First-principles data

Crystal & Symmetry & System & Method & Result & measured \\
\hline
1T-hafnium disulfide & P3̄m1 & Hf-site Ti (Ti_Hf), 1 of 9 replaced & PBE+D3(BJ) & lattice constant a 3.583 Å; lattice constant c 5.737 Å; mean distance from the doped site to its 6 nearest neighbours 2.453 Å; change in volume per atom -1.786 % & - \\
Rb₂Cs₂PCl & R3̄m & - & PBE & lattice constant a 5.966 Å; lattice constant c 28.21 Å & - \\
ZrTiO₄ (zirconium titanate) & C2/m & - & PBEsol & lattice constant a 10.86 Å; lattice constant b 3.879 Å; lattice constant c 7.757 Å; density 4.426 g/cm³; mean distance to the nearest neighbour 1.959 Å; β of the conventional cell 111.1 ° & ZrTiO4 (orthorhombic, Pbcn): density = 5.15 g/cm³ (theoretical density from unit cell) \\
InGa3As4 & P-43m & Sn substituting for Ga, 1 in 12 & r2SCAN & lattice constant a 5.827 Å; mean distance from the doped site to its 4 nearest neighbours 2.662 Å; change in volume per atom 2.517 % & - \\
HfSiC₂ & P6₃mc & C-site As (As_C) (next to 1 Hf and 3 Si), ε_biaxial = +0.8%, strain plane (0001) in the ordered-cell basis, As doping level 6.25% & PBEsol & lattice constant a 3.369 Å; lattice constant c 10.92 Å; mean distance from the doped site to its 4 nearest neighbours 2.444 Å; change in volume per atom 2.561 % & - \\
Ti₃CN₂ & Immm & - & PBE & lattice constant a 3.021 Å; lattice constant b 4.267 Å; lattice constant c 9.087 Å; density 5.206 g/cm³; mean distance to the nearest neighbour 2.128 Å; shortest distance between two atoms 2.123 Å & - \\
KNbF₆ (potassium hexafluoroniobate) & P4₂/mcm & - & PBE & lattice constant a 5.338 Å; lattice constant c 10.02 Å & - \\
In₅N₂P₂As & I4̄m2 & - & PBEsol & lattice constant a 3.944 Å; lattice constant c 27.58 Å & - \\
Nb₂O₅ (niobium pentoxide) & P2₁/m & - & PBE+D3(BJ) & lattice constant a 6.691 Å; lattice constant b 3.808 Å; lattice constant c 7.091 Å; density 4.885 g/cm³; mean distance to the nearest neighbour 1.843 Å; β of the conventional cell 90.15 ° & Nb2O5 (phase not stated): density = 4.47 g/cm³ (theoretical (fully dense)) \\
tetragonal BaTiO3 & P4mm & - & PBEsol & lattice constant a 3.968 Å; lattice constant c 4.070 Å; density 6.045 g/cm³; mean distance to the nearest neighbour 2.089 Å; mean distance from Ba to its 12 nearest neighbours 2.831 Å & a = 3.995, c = 4.034 Å (tetragonal, phase stable 278-393 K), density = 6.017 g/cm³ (theoretical (fully dense) density) \\
In₂AlPAs₂ & Cm & - & r2SCAN & lattice constant a 7.203 Å; lattice constant b 12.52 Å; lattice constant c 4.150 Å & - \\
Zn₂SiO₄ (zinc silicate) & I4̄2d & - & PBEsol & lattice constant a 7.033 Å; lattice constant c 6.437 Å & a = 7.007, c = 6.464 Å (diffraction structure refinement) \\
Mg₂InGa₃O₈ & R3̄m & - & PBEsol & lattice constant a 5.976 Å; lattice constant c 15.00 Å; density 5.377 g/cm³; mean distance to the nearest neighbour 2.005 Å; mean distance from Mg to its 4 nearest neighbours 1.995 Å & - \\
Li₃TaO₄ (lithium orthotantalate) & Pmn2₁ & - & PBEsol & lattice constant a 6.528 Å; lattice constant b 5.626 Å; lattice constant c 4.854 Å & - \\
WMo₃S₈ & Imm2 & Mo-site Fe (Fe_Mo) (site 2 of 2), 1 of 6 replaced & PBE+D3(BJ) & lattice constant a 3.148 Å; lattice constant b 24.04 Å; lattice constant c 5.454 Å; mean distance from the doped site to its 6 nearest neighbours 2.324 Å; change in volume per atom -0.595 % & - \\
Ga₃Al₄P₇ & R3m & Ga-site Pb (Pb_Ga) (site 3 of 3), 1 of 9 replaced & r2SCAN & lattice constant a 3.893 Å; lattice constant c 66.75 Å; mean distance from the doped site to its 4 nearest neighbours 2.667 Å; change in volume per atom 2.080 % & - \\
InGaAl2N4 & P-42m & - & r2SCAN & lattice constant a 4.557 Å; lattice constant c 4.558 Å & - \\
InGaAlP₃ & C222₁ & Ga-site Zn (Zn_Ga), 1 of 4 replaced & PBEsol & lattice constant a 5.552 Å; lattice constant b 16.88 Å; lattice constant c 5.584 Å; mean distance from the doped site to its 4 nearest neighbours 2.354 Å; change in volume per atom -0.336 % & - \\
wurtzite zinc telluride & - & - & PBEsol & lattice constant a 4.280 Å; lattice constant c 7.046 Å & a = 4.31, c = 7.09 Å (hexagonal high-temperature form, high-temperature form, above 430 C) \\
Ge3Si12P & P1 & close pair & r2SCAN & lattice constant a 7.764 Å; lattice constant b 7.734 Å; lattice constant c 12.71 Å; shortest distance between the two P atoms 2.278 Å & - \\
K₄IrO₄ & I4/m & - & PBEsol & lattice constant a 7.808 Å; lattice constant c 5.333 Å; density 4.214 g/cm³; mean distance to the nearest neighbour 2.207 Å; shortest distance between two atoms 1.917 Å & - \\
zinc blende indium antimonide & F4̄3m & - & LDA & lattice constant a 6.461 Å; density 5.826 g/cm³; mean distance to the nearest neighbour 2.798 Å; shortest distance between two atoms 2.798 Å & a = 6.46 Å (zincblende, single crystal, 300 K), density = 5.7751 g/cm³ (zincblende, 300 K) \\
MgZn₅O₆ & Cm & Zn-site Cu (Cu_Zn) (site 5 of 5), 1 of 15 replaced & r2SCAN & lattice constant a 11.78 Å; lattice constant b 3.250 Å; lattice constant c 7.651 Å; mean distance from the doped site to its 4 nearest neighbours 1.980 Å; change in volume per atom -0.066 % & - \\
corundum-type indium sulfide & - & - & PBE & lattice constant a 6.660 Å; lattice constant c 17.89 Å & a = 6.561, c = 17.57 Å (diffraction) \\
GaAl₅P₃As₃ & P3m1 & Al-site Zn (Zn_Al) (site 3 of 5), 1 of 20 replaced & r2SCAN & lattice constant a 3.933 Å; lattice constant c 19.38 Å; mean distance from the doped site to its 4 nearest neighbours 2.420 Å; change in volume per atom -0.121 % & - \\
SnGeSi₁₀ & P1 & - & PBEsol & lattice constant a 3.918 Å; lattice constant b 7.835 Å; lattice constant c 8.766 Å; density 3.071 g/cm³; mean distance to the nearest neighbour 2.375 Å; mean distance from Sn to its 4 nearest neighbours 2.531 Å & - \\
In₂GeSiO₇ & Cm & O-site N (N_O) (site 4 of 5), 1 of 21 replaced & PBEsol & lattice constant a 6.601 Å; lattice constant b 8.813 Å; lattice constant c 4.871 Å; mean distance from the doped site to its nearest neighbour 1.805 Å; change in volume per atom 0.973 % & - \\
Hf₂Zr₂TiN₅ & R3̄m & Zr-site Ta (Ta_Zr), 16.7% Ta doping & PBEsol & lattice constant a 3.153 Å; lattice constant c 38.49 Å; mean distance from the doped site to its 6 nearest neighbours 2.226 Å; change in volume per atom -0.894 % & - \\
FeGa₂Se₄ & P4̄2m & - & PBE & lattice constant a 5.519 Å; lattice constant c 5.728 Å & - \\
cinnabar-type cadmium telluride & - & Cd-site Mn (Mn_Cd), 16.7% Mn doping & PBEsol & lattice constant a 4.494 Å; lattice constant c 10.21 Å; mean distance from the doped site to its 4 nearest neighbours 2.733 Å; change in volume per atom -2.010 % & - \\
InGa₂Al₃As₆ & Cm & - & PBEsol & lattice constant a 15.07 Å; lattice constant b 4.049 Å; lattice constant c 9.645 Å; density 4.602 g/cm³; mean distance to the nearest neighbour 2.462 Å; β of the conventional cell 105.8 ° & - \\
SnGe₂SeTe₂ & P3m1 & - & PBE & lattice constant a 4.231 Å; lattice constant c 10.91 Å; density 5.873 g/cm³; mean distance to the nearest neighbour 2.856 Å; shortest distance between two atoms 2.853 Å & - \\